compound; symmetry; case; method; remark; calculated energy gap [eV]; experiment
Ta2Si3C5; P3m1; -1.5% uniaxial strain along [0001]; HSE; -; 0.0; -
Cd5S2Se3; I-4m2, tetragonal; -; HISS; -; 2.1; -
Zr4Te3Se; I4mm; -; SOGGA11; doubtful: it relaxed to a cell whose proportions differ from the given one's by over 8%; 0.0; -
HfPdNiGa; F-43m, cubic; -; HLE17; -; 0.0; -
FeIn; Pm-3m, cubic; -; mTASK; -; 0.0; -
YAu5; F-43m, cubic; -; HSE; -; 0.0; -
Cd3HgSb4AsP3; Cm, monoclinic; -; HISS; -; 0.0; -
BaSrSb2O4Cl2; Amm2; -; TM; -; 3.1; -
ZrIrPdAl; F-43m, cubic; -; mBEEF; -; 0.0; -
AgCu2Sn2; P-6m2, hexagonal; -; HSE; -; 0.0; -
In5PBi2Sb2; R3m, rhombohedral; -; HSE12s; -; 0.0; -
SrCa3O4; Pm-3m, cubic; +1% (001) biaxial strain; GGA-PBEsol; -; 3.2; -
strontium orthoplumbate (Sr2PbO4); I4/mmm, tetragonal; -; mBJ; -; 2.4; Sr2PbO4 (orthorhombic Pbam): band gap 1.75 eV (powder, 300 K, UV-Vis diffuse reflectance)
KNaTl2Cl4; P2/m; on the lattice of KNaTl2Br4; HISS+SOC; -; 4.6; -
HfZrTiS6; Cm; -; DD-r2SCANH; -; 1.3; -
Rb2SrOsO6; Fm-3m; on the lattice of K2SrOsO6; DD-RSH-CAM; -; 2.9; -